GGA-PBEsol predicts that nickel-site cobalt (Co(Ni)) in nickel disilicide (Fm-3m) (12.5% Co substitution) has a cell parameter a of 5.371 Å, an average distance from the impurity site to the 8 nearest atoms of 2.298 Å and a volume change per atom of -1.117 %. r2SCAN+D3(BJ) gives P substituting for S in MoSSe (P-6m2) (25% P) a cell parameter a of 3.248 Å, a c-axis lattice parameter of 12.45 Å and a volume change per atom of -0.888 %. GGA-PBE predicts that CdHgSSe (P3m1) has a cell parameter a of 4.307 Å, a c-axis lattice parameter of 7.048 Å, a mass per unit volume of 6.219 g/cm3, a mean nearest-neighbor separation of 2.617 Å and an average nearest-neighbor distance around Se (CN = 4) of 2.684 Å. GGA-PBEsol predicts that Al5P3As2 (Imm2) has a cell parameter a of 3.927 Å, a lattice parameter b of 19.63 Å, a c-axis lattice parameter of 5.544 Å, a mass per unit volume of 2.934 g/cm3, a mean nearest-neighbor separation of 2.384 Å and a minimum nearest-neighbour distance of 2.369 Å. GGA-PBEsol gives Bi substituting for Hf in HfTeF2 (P4/mmm) (1 in 8) a cell parameter a of 4.180 Å, a c-axis lattice parameter of 5.556 Å, an average distance from the impurity site to the 4 nearest atoms of 2.275 Å and a volume change per atom of 3.838 %. GGA-PBEsol gives BaSrZrTiO6 (I-4) a cell parameter a of 5.700 Å, a c-axis lattice parameter of 8.117 Å, a mass per unit volume of 5.794 g/cm3, a mean nearest-neighbor separation of 2.130 Å and a minimum nearest-neighbour distance of 1.968 Å. GGA-PBEsol gives Si6CGe5 (P3m1) a cell parameter a of 3.793 Å and a c-axis lattice parameter of 18.65 Å. GGA-PBEsol gives Ga substituting for Hg (site 2 of 2) in CuHg3S4 (Pmm2) (16.7% Ga) a cell parameter a of 3.946 Å, a lattice parameter b of 7.977 Å, a c-axis lattice parameter of 5.680 Å, an average distance from the impurity site to the 4 nearest atoms of 2.318 Å and a volume change per atom of -2.218 %. GGA-PBEsol predicts that WC-type NbN (P-6m2) has a cell parameter a of 2.934 Å, a c-axis lattice parameter of 2.856 Å, a mass per unit volume of 8.340 g/cm3, a mean nearest-neighbor separation of 2.215 Å and a minimum nearest-neighbour distance of 2.215 Å. Experiment gives it a = 2.95, c = 2.772 Å (WC type, N-deficient, NbN0.80-NbN0.90). Experiment gives NbN (cubic, Fm-3m) a density of 8.36 g/cm³ (theoretical density). GGA-PBE predicts that BiRuO3 (R3c) has a cell parameter a of 5.793 Å, a c-axis lattice parameter of 12.75 Å, a mass per unit volume of 9.630 g/cm3, a mean nearest-neighbor separation of 2.128 Å and an average nearest-neighbor distance around Bi (CN = 6) of 2.414 Å. PBE+D3(BJ) gives selenium-site chlorine (Cl(Se)) in Mo2S3Se (P-3m1) (1 out of 6) a cell parameter a of 3.171 Å, a c-axis lattice parameter of 24.41 Å, an average distance from the impurity site to the 3 nearest atoms of 2.483 Å and a volume change per atom of -0.699 %. LDA predicts that As substituting for Si in Ta2Si (Ibam) (under -1% of biaxial strain in the (100) plane, 1 in 8) has a cell parameter a of 6.032 Å, a lattice parameter b of 6.164 Å, a c-axis lattice parameter of 4.959 Å, an average distance from the impurity site to the 10 nearest atoms of 2.602 Å and a volume change per atom of 0.189 %. r²SCAN gives WMo2Si6 (C222) a cell parameter a of 4.587 Å, a lattice parameter b of 7.940 Å, a c-axis lattice parameter of 6.588 Å, a mass per unit volume of 7.533 g/cm3, a mean nearest-neighbor separation of 2.556 Å and a minimum nearest-neighbour distance of 2.547 Å. GGA-PBE gives silicon-site antimony (Sb(Si)) (site 2 of 2) in NbSiC2 (Cm) (+1.2% biaxial strain in the (11-20) plane (indexed on the ordered cell), 25% Sb doping) a cell parameter a of 5.642 Å, a lattice parameter b of 3.289 Å, a c-axis lattice parameter of 11.15 Å, an average distance from the impurity site to the 4 nearest atoms of 2.123 Å and a volume change per atom of 2.933 %. LDA gives Ge2SiN4 (P21/m) a cell parameter a of 7.834 Å, a lattice parameter b of 3.005 Å and a c-axis lattice parameter of 7.865 Å. r²SCAN predicts that tellurium-site antimony (Sb(Te)) in ZnHgSTe (Pmm2) (1 out of 8) has a cell parameter a of 4.110 Å, a lattice parameter b of 4.296 Å, a c-axis lattice parameter of 6.107 Å, an average distance from the impurity site to the 4 nearest atoms of 2.653 Å and a volume change per atom of -0.285 %. GGA-PBEsol predicts that nitrogen-site fluorine (F(N)) (next to 3 Hf and 3 Zr) in HfZr2N3 (P-3m1) (1 out of 12) has a cell parameter a of 3.223 Å, a c-axis lattice parameter of 7.870 Å, an average distance from the impurity site to the 6 nearest atoms of 2.416 Å and a volume change per atom of 1.291 %. GGA-PBEsol gives silicon-site cobalt (Co(Si)) (site 7 of 7) in GeSi7 (R3m) (1 out of 28) a cell parameter a of 3.856 Å, a c-axis lattice parameter of 37.38 Å, an average distance from the impurity site to the 4 nearest atoms of 2.212 Å and a volume change per atom of -1.330 %. r2SCAN+D3(BJ) gives WSSe (P-3m1) a cell parameter a of 3.233 Å, a c-axis lattice parameter of 12.75 Å, a mass per unit volume of 8.489 g/cm3, a mean nearest-neighbor separation of 2.449 Å and an average interlayer spacing of 6.373 Å. GGA-PBE predicts that antimony-site germanium (Ge(Sb)) in LaCuSbO (P4/nmm) (12.5% Ge substitution) has a cell parameter a of 4.193 Å, a c-axis lattice parameter of 9.261 Å, an average distance from the impurity site to the 4 nearest atoms of 2.414 Å and a volume change per atom of -2.447 %. GGA-PBE gives LaScH4 (R-3m) a cell parameter a of 3.672 Å and a c-axis lattice parameter of 18.44 Å. GGA-PBEsol gives aluminum-site nickel (Ni(Al)) (site 2 of 6) in TaNbMo2Al12 (Pmmm) (8.33% Ni substitution) a cell parameter a of 3.775 Å, a lattice parameter b of 7.541 Å, a c-axis lattice parameter of 8.396 Å, an average distance from the impurity site to the 12 nearest atoms of 2.730 Å and a volume change per atom of -1.960 %. GGA-PBEsol predicts that tetragonal germanium(IV) sulfide (I-42d) has a cell parameter a of 5.569 Å and a c-axis lattice parameter of 9.038 Å. In experiments on it, a = 5.48, c = 9.143 Å (diffraction). GGA-PBEsol predicts that cobalt-site iron (Fe(Co)) in CoAgCu (P3m1) (1 out of 9) (remark: not the ground state) has a cell parameter a of 2.640 Å, a c-axis lattice parameter of 6.476 Å, an average distance from the impurity site to the 12 nearest atoms of 2.640 Å and a volume change per atom of 0.312 %.